Computed values

We ran r2SCAN+D3(BJ)-ATM on LuInGa2N4 (I-4) and found that its static dielectric constant is 11.

We ran r2SCAN on Ta3C2 (P4/mbm, No. 127) and found that its density of states within about 0.4 eV of the Fermi level is 0.391 states/eV per atom and its highest zone-centre vibration of the computed cell is 562.0 cm⁻¹.

We ran r2SCAN on wolframite-type WMgO4 and found that its formation energy is -2.7 eV per atom. Measurements on it find a formation enthalpy of -1517 kJ/mol (298 K, Kubaschewski's thermochemical tables).

When La2Mg (Cmcm, No. 63) is calculated with r2SCAN, the formation energy is -0.1 eV per atom.